First-principles data

nickel carbonate (NiCO3) [R-3c, rhombohedral]
functional: LAK
highest spin magnetic moment among all atomic sites: 1.704 μ_B
experiment: ordered moment 1.9 μB (for Ni, at 4.5 K, by neutron diffraction, on a powder)

δ-hafnium nitride, +1.5% biaxial strain in the (001) plane
functional: DFT (PBE)
N(E) within ~0.2 eV of E_F: 0.322 states/eV per atom
average electron speed at the Fermi level: 10.30 10⁵ m/s
elastic strain energy: 10.10 meV atom⁻¹
average in-plane stress (tensile positive): 8.752 GPa

MoWNb2Se8 [Imm2, orthorhombic], -1.5% biaxial strain in the (010) plane
functional: GFN1-xTB (tight binding)
N(E) within ~0.4 eV of E_F: 0.583 states/eV per atom

LaBrCl2 [Pm, monoclinic], -3% uniaxial strain along [100]
functional: DFT (PBEsol)
d_max from La to its first coordination shell: 3.093 Å
average transverse strain: 0.804 %

Co9Mg5P7 [P-6, hexagonal], -1% uniaxial strain along [0001]
functional: SCAN
N(E) within ~0.4 eV of E_F: 0.600 states/eV per atom

Ga4P3As [Cm, monoclinic]
functional: GFN1-xTB (tight binding)
Debye temperature (elastic): 347.1 K

MoHfN2 [P-6, hexagonal]
functional: TPSS
remark: doubtful: it includes the strain energy of another functional's geometry
formation energy per atom: -1.07 eV atom⁻¹

ZnSr2N2 [I4/mmm, tetragonal], -1% biaxial strain in the (100) plane
functional: DFT (PBEsol)
remark: doubtful
mean clamped-ion dielectric constant: 6.560
n_avg (long-wavelength limit, mean over directions): 2.561

LuYAl2O6 [P4/mmm]
functional: r2SCAN meta-GGA
remark: doubtful: it includes the strain energy of another functional's geometry
formation energy per atom: -3.54 eV atom⁻¹

LaScO3 [P3m1]
functional: DFT (PBEsol)
static dielectric constant ε_0: 23.7
experiment: LaScO3 (Pnma): static permittivity 30 (298 K)

SnTiSr2O6 [P4/mmm, tetragonal], at 7.5 GPa
functional: DFT (PBEsol)
volumetric strain: -3.942 %

AlGa [R-3m, rhombohedral], -3% biaxial strain in the (0001) plane
functional: rSCAN
remark: doubtful: the k-mesh, or the interpolation on it, may be too coarse
V/N: 16.7 Å³/atom

T2-V5B2Si, +3% uniaxial strain along [110]
functional: WC
N(E) within ~0.4 eV of E_F: 0.499 states/eV per atom

FeSi-type ruthenium monosilicide, at 6 GPa
functional: DFT (PBEsol)
lowest zone-centre optic mode frequency (negative when imaginary): 168.3 1/cm

ZrTi3N4 [R-3m], -0.8% biaxial strain in the (0001) plane
functional: DFT (PBEsol)
relative change in the (0001) interplanar spacing: 0.617 %

Cu2CoTi [Pmmm, orthorhombic]
functional: DFT (PBE)
cell length a: 2.593 Å
unit-cell edge length b: 3.942 Å
c-axis length: 4.896 Å
crystal density: 7.763 g/cm^3
average nearest-neighbor distance ⟨d_NN⟩: 2.402 Å

SrAg4CS [P-6m2, hexagonal]
functional: PBE+D3(BJ)
N(E) within ~0.2 eV of E_F: 0.210 states/eV per atom

Ni4GeSi3 [Pm, monoclinic], -0.8% biaxial strain in the (001) plane
functional: GFN1-xTB (tight binding)
remark: doubtful: it relaxed to a cell whose proportions differ from the given one's by over 8%
elastic strain energy: 0.873 meV atom⁻¹
average in-plane stress (tensile positive): -1.107 GPa

AlZnLiF6 [P-31c, trigonal]
functional: DFT (PBE)
crystal density: 3.741 g/cm^3
average nearest-neighbor distance ⟨d_NN⟩: 1.881 Å
cell length a: 4.950 Å
c-axis length: 8.924 Å
⟨d_NN⟩ (Zn site, 6-fold coordination): 2.093 Å

ScIn3O6 [R3, rhombohedral], -2.25% biaxial strain in the (0001) plane
functional: DFT (PBEsol)
relative change in the (0001) interplanar spacing: 2.463 %

h-boron nitride [P6_3/mmc, hexagonal], +3% biaxial strain in the (0001) plane
functional: rev-vdW-DF2
cell length a: 2.588 Å
c-axis length: 6.598 Å
crystal density: 2.154 g/cm^3
average nearest-neighbor distance ⟨d_NN⟩: 1.494 Å
minimum first-shell coordination distance d_min of B: 1.494 Å
d_max from B to its first coordination shell: 1.494 Å
experiment: unstrained BN (hexagonal, P63/mmc): a = 2.5, c = 6.65 Å, density 2.27 g/cm³ (ceramic, sintered)

WMo3 [P2/m], -1.5% biaxial strain in the (001) plane
functional: BLYP
N(E) within ~0.2 eV of E_F: 0.629 states/eV per atom

In5P3Bi2 [I-4m2, tetragonal], on the lattice of In5P3Sb2
functional: r2SCAN meta-GGA
elastic constant C44: 25.76 GPa
VRH Poisson's ratio: 0.335
polycrystalline longitudinal sound velocity: 3.856 km s⁻¹
v_t (polycrystal): 1.923 km s⁻¹
Debye temperature (elastic): 208.4 K

ZrSSe, sheet, +1% biaxial strain in its plane
functional: rSCAN
directional harmonic mean hole mass ⟨1/m_h*⟩⁻¹: 0.238 mₑ
elastic strain energy: 2.143 meV atom⁻¹
mean in-plane 2D stress (positive = tensile): 0.870 N/m